DFT results

Q: What does optPBE-vdW give for orthorhombic Mg$_{4}$HgSeTe$_{4}$ (space group Imm2)?
A: The formation energy per atom is -0.80 eV/atom.

Task: estimate the DFT-PBEsol result for tetragonal K$_{2}$Li$_{2}$SeTe (space group P4mm).
Answer: formation energy per atom -1.13 eV/atom

Task: estimate the DFT-PBEsol result for orthorhombic HgSn$_{3}$Te$_{3}$Se (space group Amm2).
Answer: formation energy per atom -0.25 eV/atom

Q: What does r2SCAN+rVV10 give for orthorhombic Y$_{3}$Lu$_{3}$Al$_{2}$O$_{2}$ (space group Fmmm)?
A: The formation energy per atom is -1.49 eV/atom.

Q: What does DFT-PBEsol give for RhCuAs (space group F-43m)?
A: The formation energy per atom is -0.09 eV/atom.

Q: What does PET-MAD-S 1.6 (machine-learned potential) give for rhombohedral SrSnTe$_{2}$ (space group R$\bar{3}$m)?
A: The formation energy per atom is -1.12 eV/atom.

Q: What does DFT-PBEsol give for hexagonal YTeF (space group P6$_{3}$mc)?
A: The formation energy per atom is -2.45 eV/atom.

Task: estimate the DFT (r2SCAN) result for Ag4CuAu3Bi4 (space group I-42m).
Answer: formation energy per atom 0.08 eV/atom

Task: estimate the DFT (LDA) result for hexagonal TaPtCu (space group P$\bar{6}$m2).
Answer: formation energy per atom -0.40 eV/atom

Q: What does r2SCAN+D3(BJ)-ATM give for orthorhombic TaTiMo$_{2}$ (space group Cmmm)?
A: The formation energy per atom is -0.07 eV/atom.

Task: estimate the DFT-PBEsol result for tetragonal Zn$_{3}$TiRh$_{4}$ (space group P4/mmm).
Answer: formation energy per atom -0.61 eV/atom

Q: What does PET-MAD-S 1.6 (machine-learned potential) give for β-Si$_{3}$N$_{4}$?
A: The formation energy per atom is -1.31 eV/atom.
Experimentally, it has a formation enthalpy of -828 kJ/mol (powder, 298.15 K, fluorine combustion calorimetry).